First-principles data

orthorhombic Ge5C3 [Pmm2], P_{C} defect (site 2 of 2), 16.7% P by DFT (r2SCAN) → density of states within about 0.4 eV of the Fermi level 0.148 states/eV per atom
orthorhombic LiGaS2 [Pmn2_1], (100) surface plane, 17.1 Å film by HSE06@PBE → calculated smallest direct gap 3.295 eV [experiment: bulk LiGaS2 (orthorhombic Pna21): band gap = 4.15 eV (single crystal, optical absorption)]
orthorhombic CsAlBr4 [Pnma], neutral V_{Br} defect (site 2 of 3), 24-atom cell by DFT (PBE) (remark: doubtful) → calculated gap between filled and empty levels 1.088 eV
SnGe2 [P3m1], B substituting for Ge (next to 4 Ge), 1 in 16 by PET-OMAD-S (machine-learned potential) → substitution energy 1.31 eV
cubic SrF2 [Fm-3m], (111) surface plane, 6.6 Å film by PW91 → electron affinity 0.53 eV
WC-type TaN, (11-20) surface plane, 10.2 Å film by revPBE → density of states within about 0.2 eV of the Fermi level 0.415 states/eV per atom
orthorhombic TiMoSi4 [F222], (110) surface plane, 8.1 Å film by DFT (PBEsol) → surface energy 2.58 J/m2
hexagonal ScZn3 [P6_3/mmc], (0001) surface plane, 4.3 Å film by DFT (PBE) → work function 4.25 eV
monoclinic KMnS2 [C2/c] by SevenNet-0 (machine-learned potential) → lowest optical phonon at the zone centre (negative if imaginary) 32.11 cm⁻¹
monoclinic Ta3Ge5Si [C2] by DFT (PBEsol) → lattice constant a 4.917 Å, lattice constant b 8.510 Å, lattice constant c 6.710 Å, density 11.05 g/cm³, mean distance to the nearest neighbour 2.627 Å, β of the conventional cell 90.08 °
monoclinic MoCrSi2 [P2_1], (001) surface plane, 14.1 Å film by PET-OMat-S (machine-learned potential) → surface energy 2.14 J/m2
α-cristobalite SiO2 [P4_12_12], (001) surface plane, 8.6 Å film by DFT (PBE) → electron affinity 4.09 eV [experiment: SiO2 (phase not stated): electron affinity = 0.9 eV]
monoclinic KNaH2Se2 [Pm] by DFT (PBE) → calculated band gap 2.28 eV
rhombohedral PbSiGe2 [R3m], (11-20) surface plane, 10.6 Å film by DFT (PBE) → work function 4.52 eV
trigonal GeSi5C6 [P3m1], neutral V_{C} defect (site 4 of 6), 48-atom cell, from the pure elements by DFT (PBE) (remark: doubtful: it includes the strain energy of another functional's geometry) → formation energy 4.05 eV
TiNbAlC [P-3m1], (10-10) surface, 13.3 Å film by DFT (PBEsol) → mean distance to the nearest neighbour 2.278 Å, distance between the film's outermost nuclei 12.01 Å, shortest distance between two atoms 2.025 Å
cubic AlN [F-43m], (110) surface plane, 9.3 Å film by BLYP (remark: doubtful: it includes the strain energy of another functional's geometry) → surface energy 2.26 J/m2
rock-salt MgS [Fm-3m], (001) surface plane, 15.7 Å film by r²SCAN+rVV10 → ionization potential 5.79 eV
tetragonal K2PdF4 [I4/mmm] by DFT (PBEsol) → density of states within about 0.2 eV of the Fermi level 0.222 states/eV per atom
monoclinic TaMnGe4 [C2/m], (100) surface plane, 16.3 Å film by DFT (LDA) → density of states within about 0.2 eV of the Fermi level 0.575 states/eV per atom, spin polarisation near the Fermi level 9.35 %, largest spin moment on one atom 1.259 μB
BeZn2S3 [P3m1], (11-20) surface, 7.3 Å film by HSE06@PBE → electron affinity 2.84 eV
orthorhombic TaMo4 [Fmmm], (010) surface plane, 6.8 Å film by PW91 → density of states within about 0.2 eV of the Fermi level 0.968 states/eV per atom
In2AlGaO6 [R3] by RPBE+D3 → formation energy -1.85 eV/atom
InSb3Se4TeS, free-standing 2D crystal by hybrid DFT (HSE06) (remark: doubtful) → ionization potential 5.47 eV